Calculated properties

MACE-MPA-0 (machine-learned potential) run on tetragonal Al7CdSr2 (space group P-4m2) finished: shear modulus (Hill average) = 28.81 GPa, Young's modulus (Hill average) = 72.92 GPa, elastic constant C11 = 87.07 GPa, elastic constant C12 = 23.40 GPa, elastic constant C13 = 38.37 GPa, elastic constant C33 = 96.29 GPa
SOGGA run on V2Co4PtGeSi4 (space group I4mm), at 5 GPa finished: computed band gap = 0.00 eV
PBEsol run on trigonal HfS6SnZr (space group P3m1) finished: volume = 20.9 Å³ per atom
SCAN run on LiGaSe2 (space group Ibam) finished: electron effective mass = 0.41 electron masses
LDA run on UIn3 (space group Pm-3m) finished: density of states within about 0.4 eV of the Fermi level = 1.644 states/eV per atom, largest spin moment on one atom = 2.345 μB; vs experiment: ordered moment = 1 μB (for U)
r2SCAN run on β-Ge2Mo (space group I4/mmm), +2.4% isotropic strain within the (100) plane finished: volume = 15.6 Å³ per atom; vs experiment: unstrained Ge2Mo (Pnma): volume = 15.65 Å³/atom (diffraction)
LDA run on monoclinic BaSe4Sn2Sr (space group P2/m) finished: electron effective mass = 0.20 electron masses
LDA run on TaCoSi (space group F-43m), on the lattice of WCoSi finished: magnetic moment = 0.00 μB per atom
GAM run on antiperovskite OSnSr3 (space group Pm-3m) finished: bulk modulus = 37 GPa
CHGNet 0.3.0 (machine-learned potential) run on chalcopyrite CuInTe2, +1% isotropic strain within the (001) plane finished: volume = 31.2 Å³ per atom; vs experiment: unstrained CuInTe2 (I-42d): volume = 29.33 Å³/atom (diffraction)
HSE06 run on ordered inverse spinel O4TiZn2, -0.75% isotropic strain within the (001) plane finished: computed smallest direct gap = 4.178 eV, energy relative to the unstrained cell = 0.900 meV/atom, mean in-plane stress, positive in tension = -1.558 GPa; vs experiment: unstrained O4TiZn2 (cubic inverse spinel, Fd-3m): optical gap = 3.56 eV (direct Tauc plot, phase assigned within multiphase powder, diffuse reflectance Tauc plot)
r2SCAN run on Pd2Fe3Co2 (space group Cm), on the lattice of Mn2Fe3Co2 finished: computed band gap = 0.00 eV
HSE06 run on tetragonal Cu2MgTe4Ti (space group I-4) finished: computed band gap = 1.43 eV
r²SCAN0 run on monoclinic O8P2PbZr (space group C2/m), constrained to the BaZrP2O8 lattice finished: computed smallest direct gap = 6.730 eV
PET-MAD-S 1.6 (machine-learned potential) run on orthorhombic GaMg3Sn4 (space group Pmmm) finished: formation energy = -0.02 eV per atom
rev-vdW-DF2 run on tetragonal Co4NNi4 (space group I4/mmm) finished: magnetic moment = 0.78 μB per atom
PBEsol+SOC run on cubic LaSi3 (space group Pm-3m) finished: density of states within about 0.4 eV of the Fermi level = 0.522 states/eV per atom
HSE06 run on cubic CTa (space group F-43m) finished: density of states within about 0.2 eV of the Fermi level = 0.261 states/eV per atom, mean Fermi velocity = 9.045 10⁵ m/s
r2SCAN run on HfZr3P4 (space group P-6m2), P-6m2 order with 15% unlike pairs finished: volume = 18.5 Å³ per atom
LDA run on trigonal Br6InPbSc (space group P312) finished: computed band gap = 2.29 eV
HISS run on hexagonal AlMnNb (space group P63/mmc), ↑↓↑↓ spin stacking of (0001) planes finished: density of states within about 0.4 eV of the Fermi level = 0.475 states/eV per atom, spin polarisation near the Fermi level = 40.61 %, largest spin moment on one atom = 4.373 μB
rev-vdW-DF2 run on monoclinic PtTe4W (space group P2/m) finished: volume = 26.2 Å³ per atom
rev-vdW-DF2 run on monoclinic S5TaTe3W3 (space group Pm) finished: formation energy = -0.65 eV per atom
r²SCAN+SOC run on trigonal Nb10Pb7 (space group P-31m) finished: density of states within about 0.4 eV of the Fermi level = 0.601 states/eV per atom